DFT results

Compound  Space group  System  experimental value  Theory  Remark  Result
Sn2GeSiO6  R3, No. 146  -  -  DFT (PBE)  -  hole effective mass (harmonic mean over directions) 0.500 m₀
MgLaLuO4  I4mm, No. 107  -  -  DFT-LDA  doubtful  hole effective mass (harmonic mean over directions) 2.329 m₀
AlInGa2O6  P-3m1  -1.5% biaxial strain in the (10-10) plane  -  DFT (PBEsol)  doubtful  hole effective mass (harmonic mean over directions) 1.784 m₀
RbH  Fm-3m  on the lattice of KH  -  DFT (PBEsol)  -  hole effective mass (harmonic mean over directions) 0.643 m₀
Sc4HfZrO10  Amm2, No. 38  -  -  DFT (PBE)  -  hole effective mass (harmonic mean over directions) 1.579 m₀
GaAl4Sb5  R3m  +1.5% biaxial strain in the (0001) plane, other dimensions held  -  DFT (PBE)  -  hole effective mass (harmonic mean over directions) 0.087 m₀; strain energy per atom 4.880 meV per atom; average of the two in-plane principal stresses (tension taken as positive) 1.692 GPa
Y2CdSe4  P3m1  at 1.5 GPa  -  revTPSS  -  hole effective mass (harmonic mean over directions) 1.711 m₀
PbGeBr4  C2/m, No. 12  -  -  WC  doubtful  hole effective mass (harmonic mean over directions) 1.620 m₀
Ca3WO6 (tricalcium tungstate)  R-3, No. 148  -  -  rSCAN  doubtful  hole effective mass (harmonic mean over directions) 4.033 m₀
Sc2LuAlO6  P-6m2, No. 187  at p = 3 GPa  -  r2SCAN meta-GGA  -  hole effective mass (harmonic mean over directions) 1.380 m₀
ZrSnS2Se2  P3m1, No. 156  -  -  DFT-LDA  doubtful: the gap is so narrow that the bands may be inverted  hole effective mass (harmonic mean over directions) 0.564 m₀
KBiTi2O6  Amm2, No. 38  -  -  DFT (PBEsol)  -  hole effective mass (harmonic mean over directions) 1.555 m₀
Ga3SbN4  Cm  -  -  r2SCAN+rVV10  -  hole effective mass (harmonic mean over directions) 0.874 m₀
2H-tungsten diselenide  P6_3/mmc, No. 194  -1% equibiaxial strain in (0001)  WSe2 (1H monolayer, P63/mmc): hole mass 0.4 m_e (monolayer, doped, scanning SET compressibility)  DFT (PBEsol)  -  hole effective mass (harmonic mean over directions) 0.893 m₀
Y6ScInN8  R-3m, No. 166  -  -  DFT (PBEsol)  -  hole effective mass (harmonic mean over directions) 0.641 m₀
CdZnW2O8  P2, No. 3  -0.8% equibiaxial strain in (100)  -  PBEsol+U  doubtful  hole effective mass (harmonic mean over directions) 1.176 m₀
GeSe (germanium monoselenide)  -  isolated sheet, isotropic in-plane strain of +3%  -  r2SCAN meta-GGA  -  hole effective mass (harmonic mean over directions) 0.336 m₀
Y2GaAl3N6  Cm  -  -  DFT (PBEsol)  -  hole effective mass (harmonic mean over directions) 1.371 m₀
GeS (germanium monosulfide)  -  isolated sheet  -  r2SCAN+rVV10  -  hole effective mass (harmonic mean over directions) 0.182 m₀
HfZrN2Br2  -  isolated sheet, uniaxial strain of +1.5% in the sheet plane, transverse to the shortest primitive vector  -  r2SCAN meta-GGA  -  hole effective mass (harmonic mean over directions) 1.635 m₀
ilmenite-type magnesium metastannate  R-3, No. 148  -  -  GLLB-SC  -  hole effective mass (harmonic mean over directions) 2.178 m₀
HfWO5  I4mm, No. 107  lattice parameters set to TiWO5 values  -  DFT (PBE)  doubtful  hole effective mass (harmonic mean over directions) 1.548 m₀
SnSe (tin(II) selenide)  -  isolated sheet  -  DFT (PBEsol)  -  hole effective mass (harmonic mean over directions) 0.140 m₀
LiGaO2  Pna21  +0.5% biaxial strain in the (010) plane  -  DFT (PBE)  -  hole effective mass (harmonic mean over directions) 1.171 m₀; strain energy per atom 0.233 meV per atom; average of the two in-plane principal stresses (tension taken as positive) 0.808 GPa